When Mo4AlC3 [P63/mmc] is calculated with GGA-PBEsol, the E$_{form}$ is -0.07 eV/atom.

When W$_2$TiVO$_8$ [Immm, #71] is calculated with GGA-PBE (remark: not the ground state), the longest center-to-vertex distance in the V coordination polyhedron is 2.014 angstrom.

We ran PBE+U on GdCo$_2$Sn$_4$ [Pnma, #62] and found that its average volume per atom is 20.2 Å3/atom.

When ZnLa2P2Te [P-6m2] (+1.5% biaxial strain in the (0001) plane, other dimensions held) is calculated with PBE0@PBE, the calculated electronic band gap is 2.68 eV.

When SnGe$_3$ [P3m1, #156] is calculated with HSEsol (remark: doubtful: the step to a band edge, which was taken from another method's bands, may not hold here), the calculated electronic band gap is 0.00 eV.

When Rb3FeTi7O17 [Cm] is calculated with PBE+U, the E$_{form}$ is -3.14 eV/atom.

We ran GGA-PBEsol on NiWO4 [P2/c] (+1.5% uniaxial strain along [001]) and found that its average volume per atom is 10.4 Å3/atom. Measurements on unstrained NiWO4 (P2/c) find a volume of 10.65 Å³/atom (diffraction).

When a 2D form of InSbTe$_3$ (-0.75% biaxial strain in its plane) is calculated with PW91, the calculated electronic band gap is 0.25 eV.

When ZrTa$_2$RuCo [P4/mmm, #123] is calculated with GGA-PBE, the average volume per atom is 16.6 Å3/atom.

We ran rSCAN on PdPtNi$_2$O$_4$ [C2/m, #12] and found that its calculated electronic band gap is 0.00 eV.

When EuGe$_2$ [P$\bar{3}$m1, #164] is calculated with PET-OMat-S (machine-learned potential), the average volume per atom is 24.1 Å3/atom.

When TaNbC$_2$ [Pmm2, #25] is calculated with MACE-MPA-0 (machine-learned potential) (remark: without LO-TO splitting), the ω$_{max}$(Γ) is 505 cm-1.

We ran r2SCAN meta-GGA on Sr$_3$In$_3$Si$_2$TaO$_{14}$ [P321, #150] (remark: doubtful: the cell is unstable against strain in DFT) and found that its C44 is 13.41 GPa, its VRH Poisson's ratio is 0.419, its isotropic aggregate V$_P$ is 4.706 km s⁻¹, its isotropic aggregate V$_S$ is 1.761 km s⁻¹ and its θ$_D$ from elastic constants is 244.2 K.

We ran GGA-PBEsol on GaAlO3 [R3c] and found that its m$_e$* is 0.33 m_0.

We ran PET-OMat-S+D3(BJ) (machine-learned potential) on Sb$_4$STe$_5$ [Pm, #6] and found that its bulk modulus B is 35 GPa.

We ran PBEsol+SOC on fluorite-type PtAl$_2$ (+2% biaxial strain in the (001) plane, other dimensions held) and found that its calculated electronic band gap is 0.00 eV. When unstrained PtAl2 (Fm-3m) is measured, the band gap is 0 eV (a metal, no gap).

When Pt$_2$SiGe [Pmc2$_1$, #26] is calculated with DFT-LDA, the electronic density of states near the Fermi level (within about 0.2 eV) is 0.234 states/eV per atom.

When Ag$_3$PbP$_7$ [P2$_1$/m, #11] is calculated with GGA-PBEsol (remark: doubtful: the gap is so narrow that the bands may be inverted), the m$_e$* is 0.35 m_0.

We ran GGA-PBE on 2H-CuInO$_2$ [P6$_3$/mmc, #194] and found that its E$_{form}$ is -1.11 eV/atom.

We ran DFT-LDA on NaCuHBr2 [Pmmm] (at 5 GPa) and found that its calculated electronic band gap is 0.00 eV.

When InB3N4 [P3m1] is calculated with PET-MAD-S 1.6 (machine-learned potential), the E$_{form}$ is -0.38 eV/atom.

When LuRe$_2$FeO$_8$ [P2/c, #13] is calculated with r2SCAN meta-GGA, the magnetization M is 0.00 μB per atom.

When body-centered cubic Co is calculated with rSCAN, the electronic density of states near the Fermi level (within about 0.2 eV) is 0.915 states/eV per atom, the mean magnitude of the group velocity on the Fermi surface is 5.110 10⁵ m/s, the spin polarization P close to the Fermi level is -72.13 % and the highest spin moment of any atom is 2.030 μ_B. As measured, Co (Im-3m) has an ordered moment of 1.7 μB (film, for Co).

We ran PET-MAD-S 1.6+D3(BJ) (machine-learned potential) on In$_4$TeSe$_2$S [P3m1, #156] (remark: without LO-TO splitting) and found that its ω$_{max}$(Γ) is 264 cm-1.

When elpasolite Cs$_2$LiYCl$_6$ [Fm$\bar{3}$m, #225] is calculated with WC, the minimum optical phonon frequency ω$_{min}$ at the Γ point (imaginary modes negative) is 41.36 cm-1.

We ran AM05 on alpha-B [R-3m] and found that its minimum optical phonon frequency ω$_{min}$ at the Γ point (imaginary modes negative) is 485.5 cm-1.

When La$_4$LuSc$_3$O$_{12}$ [P$\bar{1}$, #2] (+1.5% shear strain between [010] and [100]) is calculated with PET-MAD-S 1.6+D3(BJ) (machine-learned potential), the E$_{strain}$ is 0.783 meV per atom and the shearing stress is 1.234 GPa.

We ran Tersoff (force field) on Ge$_5$Si$_{11}$ [Pm, #6] (+0.5% biaxial strain in the (001) plane) and found that its E$_{strain}$ is 0.660 meV per atom and its mean in-plane stress (negative in compression) is 1.009 GPa.

When CoPt3Si8 [Pmmm] is calculated with GGA-PBE, the E$_{form}$ is -0.44 eV/atom.

When WMo$_3$S$_2$Se$_6$ [Cm, #8] (-4.5% biaxial strain in the (100) plane) is calculated with PBE+D3(BJ), the average volume per atom is 17.8 Å3/atom.

When WVO$_4$ [P2$_1$/c, #14] (spins alternating (001) planes) is calculated with GGA-PBE, the electronic density of states near the Fermi level (within about 0.4 eV) is 0.593 states/eV per atom, the highest spin moment of any atom is 1.185 μ_B and the ΔE with respect to the FM-initialized state is 23.71 meV per V atom.

We ran GGA-PBE on Na$_6$ZnGa$_2$ [C2/m, #12] and found that its E$_{form}$ is -0.02 eV/atom.